Calculated properties

[DFT-r2SCAN] C₃Ta₂V₂ (space group R3m, no. 160): mean atomic volume = 11.1 A^3/atom
[mBJ] Cd₄Hg₂S₅Se (space group P3m1, no. 156): electron effective mass m* = 0.18 m0
[DFT-PBEsol] As₅B₂Ga₂Sb (space group Cm, no. 8), in the Ga₂AlB₂As₅ lattice: density of states N(E) averaged over approximately EF ± 0.2 eV = 0.157 states/eV per atom
[DFT-HSE06] rock-salt NbC (space group Fm-3m), +3.38% shear strain between [110] and [001]: theoretical band gap = 0.00 eV; vs experiment: unstrained NbC (Fm-3m): band gap = 0 eV (a metal, no gap)
[r²SCAN+D4] beta-acetonitrile (C₂H₃N) (space group Cmc2₁, no. 36), at a pressure of 1 GPa: harmonic average of the effective mass of holes over crystal directions = 1.646 m0
[DFT-r2SCAN] CdIr₂Sc (space group Fm3̄m, no. 225): mean atomic volume = 16.6 A^3/atom
[DFT-r2SCAN] Ag₂Cu₂Pt₃ (space group C2/m, no. 12): E_f = -0.03 eV per atom
[SevenNet-l3i5 (machine-learned potential)] CoCu₂ (space group P2₁/m, no. 11) (remark: not the ground state): Debye temperature ΘD from the average sound velocity = 383.7 K
[PET-MAD-S 1.6+D3(BJ) (machine-learned potential)] C₁₁H₇N (space group P2₁, no. 4), under biaxial strain of +1.5% in the (001) plane: mean atomic volume = 10.3 A^3/atom; vs experiment: unstrained C11H7N (P21): volume = 10.20 Å³/atom (100 K, diffraction)
[DFT (LDA)] C₄H₁₆Cl₄FeN₂ (space group P2₁/c, no. 14), at a pressure of 0.5 GPa: theoretical band gap = 0.00 eV
[PET-MAD-S 1.6+D3(BJ) (machine-learned potential)] ordered HfPtS₁.₅Se₂.₅ (space group P3m1, no. 156), +1% strain applied along the [11̄00] axis: mean atomic volume = 22.2 A^3/atom
[optB86b-vdW] Se₆SnTaZr (space group Cm, no. 8), in the ZrTaSnS₆ lattice: density of states N(E) averaged over approximately EF ± 0.2 eV = 0.247 states/eV per atom
[DFT-PBEsol] Li12As2BiP (space group Imm2), -3.6% uniaxial strain along [010], other dimensions held: strain energy = 6.681 meV per atom, stress along the uniaxial loading direction (positive for tension) = -3.680 GPa
[BEEF-vdW] CrTa₈ (space group I4/mmm, no. 139): theoretical band gap = 0.00 eV
[r²SCAN+D4] Cl₂Cu, freestanding sheet: electron affinity = 6.29 eV
[MACE-MPA-0 (machine-learned potential)] BaBiS₃ (space group P1̄, no. 2) (remark: without LO-TO splitting): ω_max(Γ) = 421 cm-1
[GW (G0W0 from HSE06)] C₂CaO₆Sn (space group R3̄, no. 148), under biaxial strain of +3% in the (0001) plane: theoretical band gap = 6.10 eV
[RPA@r²SCAN] AuPdTlZr (space group F4̄3m, no. 216): E_f = -0.42 eV per atom
[DFT-HSE06] SZr (space group P4/nmm, no. 129), +2% strain applied along the [100] axis: density of states N(E) averaged over approximately EF ± 0.2 eV = 0.463 states/eV per atom, avg. Fermi velocity vF = 6.177 10⁵ m/s
[r²SCAN+D3(BJ)] Ag₂Cl₆Ti (space group R3̄, no. 148): theoretical density = 3.909 g/cc, mean nearest-neighbour (NN) spacing = 2.396 Å, unit cell dimension a = 6.447 Å, lattice constant c = 16.87 Å, ⟨dNN⟩ (Ti site, 6-fold coordination) = 2.349 Å
[PET-MAD-S 1.6 (machine-learned potential)] AlCr₅GaMo (space group Pmm2, no. 25), under biaxial strain of -1.2% in the (001) plane: strain energy = 4.946 meV per atom, avg. in-plane stress (+ = tension) = -5.403 GPa
[r²SCAN+D3(BJ)] CuScTe2 (space group P-4m2): theoretical band gap = 1.44 eV
[DFT-HSE06] Hg2Zn4SeTe5 (space group P3m1): mean atomic volume = 30.0 A^3/atom
[AM05] Cs2InSb (space group P21/m): mean atomic volume = 48.2 A^3/atom